* YGe₂ in I4/mmm, No. 139: r²SCAN volume 23.3 Å^3/atom
* TlInTi2O7 in C2: r2SCAN+D3(BJ)-ATM volume 14.0 Å^3/atom
* In₂Al₂As₃N in Amm2, No. 38: LDA volume 21.1 Å^3/atom
* Ti₃Mn in Immm, No. 71, external pressure of 3 GPa: PBEsol volume 14.4 Å^3/atom
* ScTiCuGa in P4mm: PBEsol volume 15.9 Å^3/atom
* CdIn₂GeSb₄ in I-42m, No. 121: LDA volume 32.0 Å^3/atom
* Sc₂Zr₂CoNiZn₂ in I4mm, No. 107, external pressure of 2 GPa: PBEsol volume 16.3 Å^3/atom
* Sb₄AlN₅ in I-4m2, No. 119: PBEsol volume 16.3 Å^3/atom
* V₃Cu₂ in I4/mmm, No. 139, external pressure of 4 GPa: HISS volume 12.2 Å^3/atom
* KLaO₂ in R-3m, No. 166, external pressure of 5 GPa: r²SCAN volume 17.4 Å^3/atom [observed: KLaO2 (R-3m) at ambient pressure: volume 18.49 Å³/atom (diffraction)]
* Ag₂Ga₂GeO₆ in C2/m, No. 12, external pressure of 12 GPa: PET-OMAD-S (machine-learned potential) volume 11.1 Å^3/atom
* La₄CuIn₃ in Pmm2, No. 25: HISS+SOC volume 31.4 Å^3/atom
* ZrPtGe in F-43m, No. 216, -3% equibiaxial strain in (001): r²SCAN volume 19.1 Å^3/atom [observed: unstrained ZrPtGe (Pnma): volume 16.91 Å³/atom (295 K, diffraction)]
* TiNb₂Sb in Ama2, No. 40: r²SCAN volume 18.1 Å^3/atom
* AlB₂N₂P in I-4m2, No. 119, -1.5% axial strain in the [001] direction: MS2 volume 9.2 Å^3/atom
* Y2Ru2Zn in Immm: MACE-MPA-0 (machine-learned potential) volume 20.3 Å^3/atom
* Zn₂Sn₂GeO₈ in C2, No. 5: rigid-ion Morse (force field) volume 11.7 Å^3/atom
* CdZnSeTe in P3m1, -1.5% biaxial strain in the (0001) plane: LDA volume 27.2 Å^3/atom
* Mg₄S₂SeTe in Amm2, No. 38: r2SCAN+rVV10 volume 25.8 Å^3/atom
* PbCd₃Se₃S in Cm, No. 8: r²SCAN volume 30.1 Å^3/atom
* Hf2AlSi2 in Immm: LDA volume 16.0 Å^3/atom
* Rb2CaF4 in I4/mmm: HSE06 volume 20.1 Å^3/atom
* HfIrSi2 in Pmn21: r²SCAN volume 15.1 Å^3/atom
* TiSe2 in P63mc, -0.8% biaxial strain in the (0001) plane: optB88-vdW volume 22.6 Å^3/atom [observed: unstrained TiSe2 (P-3m1): volume 21.80 Å³/atom (diffraction)]